DFT results

When rhombohedral AlInO3 (R32, #155) is calculated with PBEsol, the calculated band gap is 2.5 eV.

When trigonal GaIn5N6 (P3m1, #156) is calculated with HSE06, the calculated band gap is 0.9 eV.

Measurements on unstrained Si3N4 (amorphous) find a band gap of 5.0 eV (approximate value). We ran HSE06@PBE on willemite-II silicon nitride (I-43d, #220) (-1.5% biaxial strain in the (110) plane) and found that its calculated band gap is 5.5 eV.

We ran PBE on monoclinic Cu2NBr (C2, #5) and found that its calculated band gap is 0.0 eV.

When tetragonal AuInHf2O6 (P4/mmm, #123) is calculated with LDA, the calculated band gap is 0.0 eV.

We ran HSE06@PBE on a 2D slab of ZrSnS4 and found that its calculated band gap is 1.1 eV.

When monoclinic ordered Y3Sc0.5Ga0.5N4 (C2/m, #12) is calculated with HSEsol, the calculated band gap is 1.2 eV.

We ran optB88-vdW on cubic lead zirconate and found that its calculated band gap is 2.3 eV.

Experimentally, NaNbO3 (Pbcm) has a band gap of 3.26 eV. We ran HSE06@PBE on N-phase sodium niobate and found that its calculated band gap is 4.7 eV.

We ran r2SCAN+D4 on hexagonal AuHg3 (P6_3/mmc, #194) and found that its calculated band gap is 0.0 eV.

When orthorhombic WCrO4 (Cmmm, #65) is calculated with SCAN (remark: doubtful: the cell's symmetry or starting geometry may have kept it from a lower structure), the calculated band gap is 0.0 eV.

When hexagonal Tl3Br2I (P-6m2, #187) (-0.5% uniaxial strain along [0001]) is calculated with r2SCAN, the calculated band gap is 2.0 eV.

In the lab, GaAl2N3 (alloy, P63mc) shows a band gap of 4.87 eV (film, optical transmittance and reflectance). We ran PBEsol+D3 on trigonal GaAl2N3 (P3m1, #156) and found that its calculated band gap is 3.0 eV.

When unstrained YTaO4 (phase not stated) is measured, the optical gap is 5.0 eV (luminescence excitation spectrum). When YTaO4 (I-4m2) (+1.6% biaxial strain in the (001) plane) is calculated with HSE06@PBE, the calculated band gap is 4.3 eV.

When hexagonal Ti3CrMo2N6 (P-6, #174) is calculated with RPBE, the calculated band gap is 0.0 eV.

As measured, S (native sulfur, Fddd) has a band gap of 2.6 eV (approximate). When S (R-3m) is calculated with HSEsol, the calculated band gap is 0.0 eV.